{"formula": "PbMgYTaO₆", "sg": "No. 216", "xc": "hybrid DFT (HSE06)", "theoretical VBM–CBM gap [eV]": 4.5}
{"formula": "Co2FeSi", "sg": "P42/mmc", "xc": "DFT (PBEsol)", "magnetic moment per atom [Bohr magnetons per atom]": 1.2, "experimental value": "Co2FeSi (L2_1 Heusler, Fm-3m): saturation moment per atom = 1.5 μB"}
{"formula": "Sr₂NiAg", "sg": "No. 194", "xc": "DFT (PBEsol)", "wavenumber of the lowest-lying optical phonon at the Brillouin zone centre (negative if imaginary) [cm^-1]": 16.27}
{"formula": "Cd₅SSe₄", "sg": "No. 87", "xc": "hybrid DFT (HSE06)", "remark": "doubtful", "theoretical direct band gap [eV]": 0.940}
{"formula": "SnCdZn₅O₇", "sg": "No. 160", "xc": "DFT (r2SCAN)", "remark": "doubtful: it includes the strain energy of another functional's geometry", "heat of formation [eV atom⁻¹]": -1.4}
{"formula": "Ni₄Cu₃", "sg": "No. 139", "xc": "WC", "average DOS within approximately ±0.2 eV of the Fermi level [states/eV per atom]": 1.125, "electron spin polarization in an energy window around EF [%]": -61.63, "maximum site-projected spin moment [μB]": 0.411}
{"formula": "SiH4", "sg": "I-43m", "xc": "r2SCAN+D3(BJ)", "remark": "doubtful", "hole conductivity effective mass (directional harmonic mean) [m_e]": 1.335}
{"formula": "CoOF", "sg": "No. 92", "case": "lattice parameters set to TiOF values", "xc": "OFR2", "magnetic moment per atom [Bohr magnetons per atom]": 0.7}
{"formula": "Ba₃FeSn₂O₉", "sg": "No. 164", "xc": "AM05", "magnetic moment per atom [Bohr magnetons per atom]": 0.3}
{"formula": "BeAs₂", "sg": "No. 15", "case": "biaxial ε∥ = -1.6%, (001) plane", "xc": "rMS-RPBEl", "theoretical VBM–CBM gap [eV]": 0.5}
{"formula": "C₁₀H₈N₂S₂", "sg": "No. 14", "case": "under 2 GPa pressure", "xc": "HSE06+D3", "electron effective mass m* [m_e]": 1.21}
{"formula": "Ga₄AlAs₃Sb₂", "sg": "No. 44", "xc": "SevenNet-0+D3(BJ) (machine-learned potential)", "atomic volume [Å3/atom]": 25}
{"formula": "YIn4", "sg": "P21/m", "xc": "v2-sregTM", "average DOS within approximately ±0.2 eV of the Fermi level [states/eV per atom]": 0.405}
{"formula": "Zr2MnNi2", "sg": "Immm", "xc": "SCAN", "average DOS within approximately ±0.2 eV of the Fermi level [states/eV per atom]": 1.028, "electron spin polarization in an energy window around EF [%]": -13.57, "maximum site-projected spin moment [μB]": 3.615}
{"formula": "YNbO₄", "sg": "No. 141", "xc": "hybrid DFT (HSE06)", "theoretical direct band gap [eV]": 5.684, "hole conductivity effective mass (directional harmonic mean) [m_e]": 1.490, "experimental value": "YNbO4 (C2/c): band gap = 4.4 eV (transmittance)"}
{"formula": "HfTi₇O₁₆", "sg": "No. 1", "case": "uniaxial strain ε = -1% along [001]", "xc": "GFN1-xTB (tight binding)", "hole conductivity effective mass (directional harmonic mean) [m_e]": 2.686, "strain energy per atom [meV/atom]": 0.504, "applied uniaxial stress (σ > 0 for tension) [GPa]": -1.627}
{"formula": "W₂N₃I₃", "sg": "No. 6", "xc": "r2SCAN+rVV10", "atomic volume [Å3/atom]": 24}
{"formula": "Al₄InGaP₄As₂", "sg": "No. 8", "case": "uniaxial strain ε = +1.5% along [001]", "xc": "DFT (r2SCAN)", "hole conductivity effective mass (directional harmonic mean) [m_e]": 0.281, "strain energy per atom [meV/atom]": 1.864, "applied uniaxial stress (σ > 0 for tension) [GPa]": 1.833}
{"formula": "Y2PdZnO6", "sg": "R-3", "xc": "DFT (r2SCAN)", "atomic volume [Å3/atom]": 12}
{"formula": "Mg₂CuGaSe₄", "sg": "No. 82", "xc": "hybrid DFT (HSE06)", "E_onset (α = 10 μm⁻¹) [eV]": 3.350, "reflectance R at λ = 589 nm [%]": 18.28, "real refractive index (589 nm)": 2.494, "imaginary part of the refractive index at 589 nm": 0.001, "real refractive index (193 nm)": 2.706, "imaginary part of the refractive index at 193 nm": 1.272}
{"formula": "In₂Se", "sg": "No. 194", "xc": "DFT (PBEsol)", "atomic volume [Å3/atom]": 27}
{"formula": "InGa₃As₃Sb", "sg": "No. 156", "xc": "DFT (PBEsol)", "elastic stiffness coefficient c44 [GPa]": 26.61, "Hill-averaged Poisson ratio": 0.275, "theoretical Vickers hardness (Hv, empirical model) [GPa]": 4.743, "vL (polycrystal) [km s⁻¹]": 4.308, "polycrystalline transverse sound velocity [km s⁻¹]": 2.402, "elastic-constant Debye temperature TD [K]": 270.3}
{"formula": "Cu₂AsCl", "sg": "No. 156", "case": "under 3 GPa pressure", "xc": "PBEsol+D3(BJ)", "theoretical VBM–CBM gap [eV]": 0.0}
{"formula": "C₁₂H₁₈Cd₂Cl₄N₆Te₂", "sg": "No. 2", "xc": "PET-OMAD-S+D3(BJ) (machine-learned potential)", "remark": "without LO-TO splitting", "highest phonon wavenumber at q = 0 (without LO–TO splitting) [cm^-1]": 3278}
{"formula": "Sr₃Fe₂O₄F₂", "sg": "No. 139", "xc": "PET-OMat-S (machine-learned potential)", "remark": "without LO-TO splitting", "highest phonon wavenumber at q = 0 (without LO–TO splitting) [cm^-1]": 759}
{"formula": "C6H7FO3", "sg": "P1", "case": "at 2 GPa", "xc": "PBEsol+D3", "theoretical VBM–CBM gap [eV]": 4.9}
{"formula": "Ti2ZrRuN4", "sg": "P-6m2", "xc": "RPA@r2SCAN", "heat of formation [eV atom⁻¹]": -0.9}
{"formula": "alpha-O", "sg": "No. 12", "case": "biaxial ε∥ = -4.5%, (100) plane", "xc": "rVV10", "atomic volume [Å3/atom]": 16}
{"formula": "TiMoSe₂Te₂", "sg": "No. 156", "case": "biaxial ε∥ = +1.6%, (0001) plane", "xc": "r2SCAN+rVV10", "atomic volume [Å3/atom]": 25}
{"formula": "Mo₃S₃Se₂Te", "sg": "No. 156", "xc": "rev-vdW-DF2", "theoretical VBM–CBM gap [eV]": 0.0}
{"formula": "GaAlPAs", "sg": "No. 25", "xc": "MS2", "atomic volume [Å3/atom]": 22}
{"formula": "InGaAl5P7", "sg": "R3m", "xc": "hybrid DFT (HSE06)", "unit-cell parameter a [Å]": 3.912, "cell parameter along the c axis [Å]": 67.18, "D_calc [g/cm³]": 3.001, "avg. NN distance rNN [Å]": 2.377}